DFT results

crystal  space group  system  experimental value  theory  remark  result
CdMg₂P₂  P3m1  -  -  DFT-PBEsol  -  volume 19.6 Å³/atom
Pd₃Zr  I4/mmm  -  Pd3Zr (P63/mmc): volume = 15.74 Å³/atom (diffraction)  r²SCAN+SOC  -  volume 16.1 Å³/atom
InGa3As2N2  Pm  -  -  DFT (LDA)  doubtful: it includes the strain energy of another functional's geometry  ΔH_mix relative to InGa₃As₄ (Pm) and InGa₃N₄ (Pm) 213.4 meV per atom
Al₄P₂AsSb  P3m1  -  -  PET-OMat-S (machine-learned potential)  -  enthalpy of formation -0.41 eV/atom
YGaAlN3  P63mc  -  -  PET-MAD-S 1.6 (machine-learned potential)  -  lowest Γ-point phonon frequency excluding acoustic modes (imaginary reported as negative) 15.39 cm⁻¹; isotropic average of the lattice thermal conductivity tensor at 300 K 28.60 W/mK; κ_L perpendicular to c at 300 K 36.82 W/mK; c-axis lattice thermal conductivity at 300 K 12.14 W/mK; average lattice thermal conductivity of the isotopically pure crystal at 300 K 29.08 W/mK
Cd₆Te₃S₂Se  Cm  -  -  SevenNet-0 (machine-learned potential)  -  transverse acoustic velocity v_T in polycrystalline form 1.394 km/s; θ_D^el 148.1 K
Ga₂InP₂As  I-4m2  under 0.5 GPa pressure  -  HSE12  -  calculated lowest direct band-gap energy E_dir 1.925 eV
Al₃GaN₃As  Amm2  -  -  DFT (r2SCAN)  -  calculated band gap 0.00 eV
Cu₂PdFe  P4mm  -1% axial strain in the [100] direction  -  DFT (r2SCAN)  -  DOS within ~0.2 eV of E_F 0.504 states/eV per atom; average v_F 5.022 10⁵ m/s; spin polarization near the Fermi level -40.53 %; largest atomic spin magnetic moment 3.180 Bohr magnetons; elastic strain energy 0.567 meV per atom; uniaxial stress (tension positive) -1.459 GPa
Cu₄SnMg  F-43m  -  -  hybrid DFT (HSE06)  -  DOS within ~0.2 eV of E_F 0.123 states/eV per atom
TlRb₂PO₄  I-42m  -  -  mBJ  doubtful  direction-averaged hole mass m_h (harmonic mean) 4.180 m_e
MgSr₃N  Pm-3m  -  -  HSE12+SOC  -  calculated band gap 0.00 eV